DFT results

BaGaF5 (space group P21) was studied in HSE06 hybrid DFT, where its calculated energy gap equals 8.39 eV.

Y2CuB4O10 (space group P21/c) was studied in HSE06 hybrid DFT, where its calculated energy gap equals 3.84 eV.

Within HSE06 hybrid DFT, hexagonal CmHSe (space group P-6m2, no. 187) is found to have a calculated energy gap of 2.21 eV.

Within HSE06 hybrid DFT, Cs2CuHgF6 (space group I4/mmm) is found to have a calculated energy gap of 4.06 eV.

tetragonal HfPt₆Sn (space group P4/mmm, no. 123) was studied in HSE06 hybrid DFT, where its calculated energy gap equals 0.00 eV.

FrAgCl2 (space group Cmcm) was studied in r2SCAN+rVV10, where its calculated energy gap equals 2.75 eV.

Within r2SCAN meta-GGA, rhombohedral Sc₃Pd₄In (space group R-3m, no. 166) is found to have a calculated energy gap of 0.00 eV.

BaSn2VF8 (space group P-1) was studied in HSE06 hybrid DFT, where its calculated energy gap equals 1.99 eV.

Within r2SCAN+rVV10, triclinic C₁₃H₁₆ClNOS (space group P-1, no. 2) is found to have a calculated energy gap of 3.49 eV.

Within HSE06 hybrid DFT, monoclinic Cd₂TeO₅ (space group C2/c, no. 15) is found to have a calculated energy gap of 2.25 eV.

Within r2SCAN+rVV10, Mg3CdTe4 (space group P-43m) is found to have a calculated energy gap of 2.41 eV. When Mg3CdTe4 (alloy, F-43m) is measured, the band gap is 2.8 eV (film).

Within r2SCAN meta-GGA, hexagonal Ca₃AlN₃ (space group P6₃/m, no. 176) is found to have a calculated energy gap of 1.17 eV.

rhombohedral CsScTe₂ (space group R-3m, no. 166) was studied in HSE06 hybrid DFT, where its calculated energy gap equals 1.53 eV.

orthorhombic LiYUS₄ (space group Imma, no. 74) was studied in HSE06 hybrid DFT, where its calculated energy gap equals 2.22 eV.

Within HSE06 hybrid DFT, monoclinic La₃AsO₃ (space group C2/m, no. 12) is found to have a calculated energy gap of 1.69 eV.

rhombohedral Y₈Ge₃BiTe₄ (space group R-3m, no. 166) was studied in r2SCAN+rVV10, where its calculated energy gap equals 0.00 eV.

Within r2SCAN meta-GGA, monoclinic CsNdCr₂O₈ (space group P2/c, no. 13) (remark: 4f levels left out) is found to have a calculated energy gap of 3.20 eV.

Within r2SCAN+U, trigonal TbNiNpO₆ (space group P-31c, no. 163) (remark: 4f levels left out) is found to have a calculated energy gap of 0.90 eV.

monoclinic Na₂YUTe₄ (space group P2/m, no. 10) was studied in HSE06 hybrid DFT, where its calculated energy gap equals 0.76 eV.

LaAu11Ga (space group C2/m) was studied in r2SCAN meta-GGA, where its calculated energy gap equals 0.00 eV.

monoclinic Tl₂Ti₂O₇ (space group C2/m, no. 12) was studied in HSE06 hybrid DFT, where its calculated energy gap equals 3.16 eV.

Within GW (G0W0@r2SCAN), monoclinic KNd₂NbO₆ (space group C2/m, no. 12) (remark: 4f levels left out) is found to have a calculated energy gap of 5.71 eV.

Rb2HgFeBr6 (space group C2/m) was studied in HSE06 hybrid DFT, where its calculated energy gap equals 1.77 eV.

Within r2SCAN meta-GGA, orthorhombic Y₅Si₂As₂ (space group Cmce, no. 64) is found to have a calculated energy gap of 0.00 eV.